## Sr2SnO4 [P42/ncm], +1% uniaxial strain along [001], other dimensions held
HSE06 results
calculated direct gap Eg,dir: 4.511 eV
median ħω of optical transitions: 10.81 eV
strain-induced change in total energy: 0.856 meV/atom
uniaxial stress σ (positive in tension): 2.107 GPa
experiment: unstrained Sr2SnO4 (Cmce): optical gap = 4.6 eV (roughly, at an unstated temperature, by optical absorption)

## C6H22N2O6P2 [P21/c]
HSE06+D3(BJ) results
calculated direct gap Eg,dir: 8.258 eV

## RhSBr [P3m1]
r2SCAN+rVV10 results
calculated direct gap Eg,dir: 1.515 eV

## C4H9NO2S [P-1]
r2SCANh results
calculated direct gap Eg,dir: 5.672 eV

## ordered Hf0.5Zr0.5Se1.75Te0.25 [Pm], +0.75% [100] uniaxial strain
B3PW91 results
calculated direct gap Eg,dir: 0.891 eV

## Pb2CdO2I2 [C2/m]
DSH results
calculated direct gap Eg,dir: 3.671 eV

## ZnSe [R3m], +1.5% biaxial strain in the (0001) plane, other dimensions held
PBEsol results
calculated direct gap Eg,dir: 1.127 eV
experiment: unstrained ZnSe (F-43m): band gap = 2.7 eV (bulk)

## CsHP2MoO9 [P21/c]
HSE06 results
calculated direct gap Eg,dir: 4.874 eV
Voigt–Reuss–Hill shear modulus: 10.53 GPa
aggregate Young's modulus Y (VRH): 26.62 GPa
Poisson's ratio from the Hill-averaged bulk and shear moduli: 0.264
longitudinal sound speed in the polycrystalline material: 3.215 km s⁻¹
transverse elastic wave velocity in the polycrystal: 1.821 km s⁻¹

## C10H6O6 [C2/c], under 1.5 GPa
evGW0@r2SCAN results
calculated direct gap Eg,dir: 4.816 eV

## LaLiCdAs2 [P3m1], (0001) plane strained biaxially by -0.75%
DSH results
calculated direct gap Eg,dir: 1.631 eV

## hafnium triselenide [P21/m], +2% [100] uniaxial strain
HSE06+D3 results
calculated direct gap Eg,dir: 1.340 eV
strain-induced change in total energy: 2.670 meV/atom
uniaxial stress σ (positive in tension): 1.790 GPa

## ZnSnP14 [Pnma], +3% [010] uniaxial strain, lateral dimensions fixed
WC results
remark: doubtful: the k-points may have missed a band edge, or a crossing of bands
calculated direct gap Eg,dir: 1.058 eV
experiment: unstrained ZnSnP14 (Pnma): band gap = 1.6 eV

## ordered Hg0.75Zn0.25S [Amm2], in the Hg3ZnSe4 lattice
HSE06 results
calculated direct gap Eg,dir: 0.631 eV

## MgSbTe2Br [C2/m]
HSE06 results
calculated direct gap Eg,dir: 1.949 eV

## Ga8TeSe4S3 [P3m1], at 1 GPa
HSE06+D3 results
calculated direct gap Eg,dir: 1.135 eV

## silver(I) cyanide [R3m], (11-20) plane strained biaxially by +1%
HSE06+D3 results
calculated direct gap Eg,dir: 5.304 eV
harmonic mean of the directional hole effective masses: 1.561 m0
strain-induced change in total energy: 1.995 meV/atom
mean in-plane normal stress in the tension-positive convention: 1.694 GPa

## AgPbI3 [Cmcm]
r2SCAN results
calculated direct gap Eg,dir: 2.359 eV

## tristrontium aluminate [I4/mmm], (100) plane strained biaxially by -2.4%
HSE06 results
calculated direct gap Eg,dir: 4.054 eV
experiment: unstrained Sr3Al2O6 (Pa-3): band gap = 6.3 eV

## Sc2VAsO8 [Amm2], (001) plane strained biaxially by +1.5%
GW (G₀W₀@PBEsol) results
calculated direct gap Eg,dir: 5.646 eV
median ħω of optical transitions: 10.09 eV

## Ge2CdS2Te [P-3m1]
HSE06 results
calculated direct gap Eg,dir: 1.534 eV

## ordered RbPbAs0.5P0.5 [R3m], in the Cs2Pb2AsP lattice
HSE06 results
calculated direct gap Eg,dir: 0.870 eV
harmonic mean of the directional hole effective masses: 0.455 m0

## Ca3WO6 [P21/c], at 3 GPa
mTASK results
calculated direct gap Eg,dir: 4.616 eV

## InPF6 [R-3]
r2SCAN results
calculated direct gap Eg,dir: 5.162 eV

## GeHf4C4Sn [I-4], on the lattice of GeTa4C4Sn
HSE06 results
calculated direct gap Eg,dir: 1.060 eV